Calculated properties

Formula  Symmetry  Case  observed  Method  Remark  Theoretical band gap [eV]
AlPO$_{4}$  Cmmm  -  AlPO4 (phase not stated): optical gap = 8.1 eV  r²SCAN0  -  6.6
AlPS$_{3}$Se  P1  (001) biaxial strain, ε$_{∥}$ = +1.6%, ε$_{⊥}$ = 0  -  MS-PBEl  -  2.8
Ge5SSe2Te2  R3m  +2% biaxial strain in the (0001) plane, other dimensions held  -  r2SCAN meta-GGA  -  0.5
Ga$_{3}$P$_{2}$As  P3m1  constrained to the Al$_{3}$P$_{2}$As lattice  -  GW (G0W0@PBE)  -  1.7
Rb$_{2}$NbSeCl$_{5}$  I4mm  -  -  HSEsol  -  2.5
Au$_{3}$SbSe$_{4}$  P$\bar{4}$3m  -  -  HSE06 hybrid DFT  -  0.0
Ga$_{6}$Se$_{5}$S  P3m1  -  -  r²SCAN+D3(BJ)  -  1.5
Sc$_{2}$AlN$_{3}$  Immm  -  -  HSE06 hybrid DFT  -  1.6
CoSbS$_{4}$  C2/m  constrained to the CoAsS$_{4}$ lattice  -  HSE06 hybrid DFT  -  0.9
orthorhombic AgAlO$_{2}$  -  biaxial ε$_{∥}$ = -2.4%, (001) plane  unstrained AgAlO2 (orthorhombic β, Pna21): band gap = 2.95 eV  HISS+SOC  -  3.3
Al$_{2}$BPAs$_{2}$  P3m1  biaxial ε$_{∥}$ = -0.5%, (0001) plane  -  HSE06 hybrid DFT  -  1.2
Be2HgZnS4  Cm  on the lattice of Be2HgZnSe4  -  DD-RSH-CAM  -  2.8
MgPb$_{3}$Ga$_{4}$O$_{10}$  P1  -  -  CAM-B3LYP  -  6.9
SrHN  I4mm  -  -  DD-RSH-CAM  -  3.9
InBN$_{2}$  P$\bar{4}$m2  biaxial ε$_{∥}$ = +0.75%, (110) plane  -  DFT (PBEsol)  -  0.7
Cu3O  P-31m  at 12 GPa  -  HSE06 hybrid DFT  doubtful  0.3
InGaS$_{2}$  P2$_{1}$/m  biaxial ε$_{∥}$ = +2.4%, (010) plane  -  HSE06 hybrid DFT  -  1.6
LaHgS$_{2}$  Pmma  -  -  N12  -  0.0
SrPt$_{3}$Tl$_{2}$  P6/mmm  -  -  rSCAN  -  0.0
SrAl2HfO6  R3  -  -  HSE06 hybrid DFT  -  6.5
ZrGaZn$_{2}$  I4/mmm  constrained to the ZrGaAl$_{2}$ lattice  -  HSE06 hybrid DFT  -  0.0
Hg$_{2}$SSe  P$\bar{4}$m2  constrained to the Cd$_{2}$SSe lattice  -  DFT-LDA  -  0.0
GaAl$_{3}$BP$_{5}$  R3m  biaxial ε$_{∥}$ = -2%, (0001) plane  -  HSE06 hybrid DFT  -  1.6
α-YC$_{2}$  -  biaxial ε$_{∥}$ = -2%, (001) plane  unstrained YC2 (I4/mmm): band gap = 0 eV (a metal, no gap)  HISS  -  0.0